PBE0 run on B1 gadolinium nitride finished: net magnetization = 3.50 μ_B/atom [expt.: saturation moment per atom = 3.3 μB (0 K)]
LAK run on 1T-platinum disulfide finished: formation energy per atom = -0.43 eV per atom [expt.: formation enthalpy = -26.4 kcal/mol (298 K)]
PBE0 run on hambergite (Be₂(BO₃)(OH)) finished: computed minimum direct band gap = 8.48 eV
BLYP run on YAG (YAG) finished: atomic volume = 11.3 A^3/atom [expt.: volume = 10.77 Å³/atom (293 K, diffraction)]
SCAN run on D022 vanadium trialuminide finished: spin moment of vanadium = 0.35 μB
DFT-HSE06 run on Na₂MnGe₂Se₆ [I4/mcm, No. 140] finished: atomic volume = 28.3 A^3/atom [expt.: volume = 26.19 Å³/atom (153 K, diffraction)]
DFT (LDA) run on monoclinic copper germanium sulfide finished: effective isotropic shear modulus μ = 39.4 GPa, Young's modulus (isotropic average) = 104 GPa, isotropic transverse contraction ratio = 0.317, single-crystal elastic constant C11 = 162 GPa, single-crystal elastic constant C12 = 67.6 GPa, single-crystal elastic constant C13 = 58.0 GPa
r2SCAN+rVV10 run on CeCu₂Si₂ [I4/mmm, No. 139] finished: single-crystal elastic constant C33 = 203 GPa, single-crystal elastic constant C44 = 93.8 GPa, single-crystal elastic constant C66 = 70.7 GPa
G₀W₀@PBE run on CsTbCdSe₃ [Cmcm, No. 63], at the r2SCAN+rVV10 geometry (remark: 4f levels left out) finished: computed band gap = 3.40 eV [expt.: band gap = 2.6 eV (single crystal, (001) face)]
r2SCANh run on FeV2O4 [Fd-3m] finished: effective isotropic shear modulus μ = 73.5 GPa, Young's modulus (isotropic average) = 197 GPa, isotropic transverse contraction ratio = 0.342, single-crystal elastic constant C11 = 299 GPa, single-crystal elastic constant C12 = 163 GPa, single-crystal elastic constant C13 = 163 GPa
BLYP run on orthorhombic BaZn₂As₂ finished: formation energy per atom = -0.70 eV per atom
DFT-r2SCAN run on Ruddlesden-Popper strontium orthotitanate, geometry optimized at the r²SCAN-D4 level (remark: of the electrons alone, at long wavelengths) finished: optical index n = 2.13, Δn = 0.0522
HSE06+D3 run on TiBr2 [P-3m1] (remark: in its own antiferromagnetic order) finished: net magnetization = 0.00 μ_B/atom
B3LYP run on Ba5Ta4O15 [P-3m1] finished: static dielectric constant ε0 = 57.6 [expt.: static permittivity = 30 (ceramic, microwave frequency)]
vdW-DF2 run on franklinite (zinc ferrite) (remark: in its own antiferromagnetic order) finished: net magnetization = 0.00 μ_B/atom
r2SCANh run on ScNi [Pm-3m] finished: formation energy per atom = -0.46 eV per atom [expt.: formation enthalpy = -89.3 kJ/mol (give or take 0.024, by direct synthesis calorimetry)]
vdW-DF-cx run on CuV₂S₄ [Fd3̄m, No. 227] (remark: in its own antiferromagnetic order) finished: net magnetization = 0.00 μ_B/atom
optB86b-vdW run on Cs₂Cd₃Te₄ [Ibam, No. 72] finished: formation energy per atom = -0.72 eV per atom
DFT (LDA) run on dimolybdenum nitride (Mo₂N) [I4₁/amd, No. 141] finished: atomic volume = 11.6 A^3/atom [expt.: volume = 11.76 Å³/atom (diffraction)]
DFT (LDA) run on C40 tantalum disilicide [P6₄22, No. 181] finished: atomic volume = 14.0 A^3/atom [expt.: volume = 14.47 Å³/atom (diffraction)]
DFT-HSE06 run on ilmenite FeTiO3 [R-3] finished: a = 5.077 angstrom, unit-cell edge length c = 14.128 angstrom [expt.: a = 5.08, c = 14.04 Å]
r2SCAN0 run on zero-dimensional perovskite tetracesium lead hexabromide, at the r2SCAN+rVV10 geometry finished: computed band gap = 5.66 eV [expt.: optical gap = 3.9 eV (Pb2+ A-band transition energy)]
DFT-PBEsol run on CoSn-type RhPb finished: a = 5.661 angstrom, unit-cell edge length c = 4.452 angstrom [expt.: a = 5.678, c = 4.428 Å (CoSn type, X-ray diffraction)]
MS2 run on chalcopyrite silver gallium selenide finished: a = 5.970 angstrom, unit-cell edge length c = 11.064 angstrom [expt.: a = 5.988, c = 10.88 Å]
revPBE+D3 run on alpha-ferric oxide [R3̄c, No. 167] finished: a = 5.003 angstrom, unit-cell edge length c = 13.816 angstrom [expt.: a = 5.038, c = 13.772 Å]
r2SCAN with independent particles and HSE06's gap run on yttrium gallium garnet (Y₃Ga₅O₁₂), structure relaxed at the r²SCAN level finished: ε∞ = 3.57 [expt.: electronic permittivity = 3.72 (garnet)]
optB88-vdW run on corundum-type titanium(III) oxide finished: single-crystal elastic constant C33 = 311 GPa, single-crystal elastic constant C44 = 96.7 GPa, single-crystal elastic constant C66 = 88.7 GPa
RPBE run on indium arsenide (InAs) finished: P-wave velocity = 3.85 km s⁻¹, shear-wave speed = 2.18 km s⁻¹, characteristic Debye temperature Θ = 229 K [expt.: longitudinal speed of sound = 4.2 km/s, transverse speed of sound = 2.35 km/s, Debye temperature = 248 K (cubic, 300 K)]
r2SCAN, at 300 K with vibrations run on Na [Im-3m] finished: atomic volume = 39.6 A^3/atom [expt.: volume = 37.98 Å³/atom (78 K, diffraction)]
PBE+D3 run on perovskite sodium manganese trifluoride finished: formation energy per atom = -2.53 eV per atom
HSEsol run on hexagonal MnPtGa [P63/mmc] finished: net magnetization = 1.45 μ_B/atom [expt.: saturation moment per atom = 0.8767 μB (Ni2In type, powder, 4 K, VSM magnetometry)]
vdW-DF2 run on Pb₂MnO₄ [P4̄2₁c, No. 114] finished: formation energy per atom = -1.66 eV per atom